Calculated properties

Formula	Space group	Case	Theory	Bulk modulus B0 [GPa]	experiment
Zr5NbSi4	P4/m	-	PET-OMAD-S (machine-learned potential)	129	-
AgAuMn	I4mm, #107	-	PET-OMat-S (machine-learned potential)	103	-
FeMn₅	Cm, #8	-	PBEsol	315	-
Sn₃Ti₃Sc₂Zr	Amm2, #38	-	r²SCAN	98	-
MoHfZr₄N₆	C2/m, #12	-	PET-OMat-S (machine-learned potential)	152	-
Zn₆Te₅Se	C2/m, #12	-	PBEsol	65	-
Al₃Ga₃InAs₇	R3m, #160	-	r²SCAN	71	-
Sc₂O₃	P6₃/mmc, #194	-	HSE06	178	Sc2O3 (Ia-3): bulk modulus 189 GPa (powder, equation of state)
CdHgZn3Se5	R3m	-	Stillinger-Weber (force field)	61	-
IrTaSi	Pnma, #62	-	r²SCAN	279	-
rock-salt ZnO	Fm-3m	-	LDA	219	bulk modulus 202.5 GPa (powder, 300 K, high-pressure X-ray diffraction)
AlTa₂V₃	P4/mmm, #123	lattice parameters set to V₃W₂Al values	HSE06	227	-
V₂NbGe₂Si₄	Fmm2, #42	-	PET-OMAD-S (machine-learned potential)	160	-
Rb₆O₂ClBr	Cmmm, #65	-	r²SCAN	19	-
C₁₄H₄F₆N₄	P1̄, #2	-	PET-MAD-S 1.6+D3(BJ) (machine-learned potential)	10	-
Sn₄CuAuNi₂	P3̄m1, #164	-	PBEsol	112	-